Calculated properties

formula; space group; system; method; remark; result; lab value
B1 CaO; -; -; PET-MAD-S 1.6+D3(BJ) (machine-learned potential); -; volume 13.6 Å^3/atom; volume = 13.97 Å³/atom (293 K, diffraction)
hexagonal PtSn; -; at 2 GPa; optB88-vdW; -; lowest zone-center optical phonon frequency (negative if imaginary) 69.62 cm-1; -
matlockite-type BaClF; P4/nmm, no. 129; at 1.5 GPa; optB88-vdW; -; calculated smallest valence-to-conduction band gap at the same k-point 5.340 eV; -
zinc-blende InP; F-43m; -; LDA; -; volume 24.9 Å^3/atom; volume = 25.03 Å³/atom (diffraction)
HfN2Ti; R3m, no. 160; -; PET-OMat-S (machine-learned potential); -; "Voigt–Reuss–Hill shear modulus 80.07 GPa; E_VRH 210.5 GPa; elastic stiffness constant C11 308.6 GPa; elastic stiffness constant C12 137.4 GPa; elastic stiffness constant C13 122.2 GPa; elastic stiffness constant C33 323.6 GPa"; -
KO2Y; R-3m, no. 166; -; PET-OMat-S (machine-learned potential); -; volume 16.4 Å^3/atom; -
NbW; Pm-3m, no. 221; -; revPBE; -; "DOS within ~0.2 eV of E_F 0.651 states/eV per atom; Fermi-surface average of v_F 7.480 10⁵ m/s"; -
N4NbV3; P4/mmm, no. 123; -; GGA-PBE; doubtful: it includes the strain energy of another functional's geometry; ΔE_f -0.96 eV per atom; -
CaSTe4; Cmcm, no. 63; -; r²SCAN; -; "calculated density 4.369 g cm⁻³; avg. NN distance r_NN 2.686 Å; lattice parameter along the a axis 9.590 Å; b 8.811 Å; unit-cell parameter c 10.48 Å; mean distance between the Te site and its first-shell neighbors 2.614 Å"; -
B19 IrW; -; -; GGA-PBEsol; -; "DOS within ~0.2 eV of E_F 0.607 states/eV per atom; Fermi-surface average of v_F 5.868 10⁵ m/s; Voigt–Reuss–Hill shear modulus 205.0 GPa; E_VRH 518.4 GPa; ν_VRH 0.264; speed of sound (longitudinal, polycrystalline) 5.497 km/s"; -
cubic BaF2; Fm-3m; -3% biaxial strain in the (111) plane, other dimensions held; WC; -; calculated smallest valence-to-conduction band gap at the same k-point 7.237 eV; unstrained BaF2 (Fm-3m): smallest direct gap = 11.0 eV (far-UV reflectance)
LaZn; Pm-3m; at 6 GPa; GGA-PBE; -; calculated E_gap 0.00 eV; LaZn (B2, Pm-3m) at ambient pressure: band gap = 0 eV (a metal, no gap)
delta-H2Ti; -; -1% biaxial strain in the (001) plane; GGA-PBEsol; -; "DOS within ~0.2 eV of E_F 0.526 states/eV per atom; Fermi-surface average of v_F 1.913 10⁵ m/s; free-carrier plasma energy averaged over all directions 2.968 eV; unscreened plasma energy in the basal plane 2.969 eV; ω_p ∥ c 2.967 eV; ρ_0λ averaged over transport directions 11.76 10⁻¹⁶ Ω m²"; -
CuIr; Pmmn, no. 59; -; PET-OMAD-S (machine-learned potential); -; lowest zone-center optical phonon frequency (negative if imaginary) 102.4 cm-1; -
KLi2Sb; Fm-3m; -; PBE0@PBE; -; calculated smallest valence-to-conduction band gap at the same k-point 2.965 eV; -
Al2IrRh; P4/mmm, no. 123; 2 + 2 superlattice; GGA-PBE; doubtful; DOS within ~0.4 eV of E_F 0.260 states/eV per atom; -
hR3-CaSi2; -; -1.2% uniaxial strain along [11-20]; GGA-PBEsol; -; "DOS within ~0.2 eV of E_F 0.248 states/eV per atom; Fermi-surface average of v_F 4.101 10⁵ m/s; free-carrier plasma energy averaged over all directions 2.458 eV; ρ_0λ averaged over transport directions 39.22 10⁻¹⁶ Ω m²; strain-induced change in total energy 1.131 meV per atom; applied uniaxial stress (σ > 0 for tension) -1.441 GPa"; -
B2 AlRu; Pm-3m, no. 221; +1.6% uniaxial strain along [110]; LDA; -; volume 13.1 Å^3/atom; unstrained AlRu (Pm-3m): volume = 13.39 Å³/atom (diffraction)
epsilon-NTi2; -; +2.4% biaxial strain in the (001) plane; MACE-MPA-0 (machine-learned potential); -; volume 12.7 Å^3/atom; unstrained NTi2 (P42/mnm): volume = 12.37 Å³/atom (diffraction)
N2SiZn; R-3m, no. 166; -; GGA-PBEsol; -; volume 8.5 Å^3/atom; -
AuInPd2; P-3m1, no. 164; on the lattice of AuAg2In; LDA+SOC; -; DOS within ~0.2 eV of E_F 0.540 states/eV per atom; -
KCdAs; P4/nmm; -; mBJ; -; calculated smallest valence-to-conduction band gap at the same k-point 1.449 eV; -
Ag2AuPd; P-6m2, no. 187; -; PET-OMat-S (machine-learned potential); -; lowest zone-center optical phonon frequency (negative if imaginary) 36.34 cm-1; -
Ag2AlMg; Fm-3m, no. 225; -; PET-OMAD-S (machine-learned potential); -; "Voigt–Reuss–Hill shear modulus 25.59 GPa; E_VRH 69.74 GPa; elastic stiffness constant C11 94.60 GPa; elastic stiffness constant C12 79.66 GPa; elastic stiffness constant C44 54.51 GPa; ν_VRH 0.363"; -